Computed values

1. Cu3Au-type ScPt3: PBE mean atomic volume 16.1 Å^3/atom [lab value: volume 15.50 Å³/atom (diffraction)]
2. Ba3Sn2 [P43212], -1% uniaxial strain along [001]: PBEsol mean atomic volume 37.9 Å^3/atom
3. Rb2WCl6 [Fm-3m]: PBE mean atomic volume 29.7 Å^3/atom [lab value: volume 27.42 Å³/atom (293 K, diffraction)]
4. InGa6AlN8 [Pm], +1% biaxial strain in the (010) plane: PET-OMat-S (machine-learned potential) mean atomic volume 12.3 Å^3/atom
5. SiO2 [P6222]: RPBE mean atomic volume 14.2 Å^3/atom [lab value: volume 13.23 Å³/atom (diffraction)]
6. Ni2GeO4 [Fd-3m], -0.8% biaxial strain in the (001) plane: PET-OMat-S (machine-learned potential) mean atomic volume 10.2 Å^3/atom
7. BiAlO3 [R3m], +1.2% biaxial strain in the (0001) plane: revPBE mean atomic volume 12.2 Å^3/atom
8. GeSi3O8 [P-4], +3% uniaxial strain along [100]: rigid-ion Morse (force field) mean atomic volume 18.1 Å^3/atom
9. SrSbP [P4/nmm]: PET-MAD-S 1.6 (machine-learned potential) mean atomic volume 28.9 Å^3/atom
10. HfTiO4 [Cmmm]: r2SCAN+D3(BJ)-ATM mean atomic volume 11.4 Å^3/atom
11. rock-salt KCl [Fm-3m]: PBE+D3(BJ) mean atomic volume 30.5 Å^3/atom [lab value: volume 30.94 Å³/atom (diffraction)]
12. CoPd3Cu2Sn6 [P-3m1], -1% uniaxial strain along [0001]: CHGNet 0.3.0 (machine-learned potential) mean atomic volume 19.5 Å^3/atom
13. PdPtSeTe [Pmm2]: LDA mean atomic volume 23.4 Å^3/atom
14. GeSi11 [Pmm2]: LDA mean atomic volume 20.0 Å^3/atom
15. MgAgAs-type TiPtGe: PBE mean atomic volume 17.9 Å^3/atom
16. β-Sn, -0.5% biaxial strain in the (110) plane: GFN1-xTB (tight binding) mean atomic volume 22.1 Å^3/atom [lab value: unstrained Sn (I41/amd): volume 27.06 Å³/atom (298 K, diffraction)]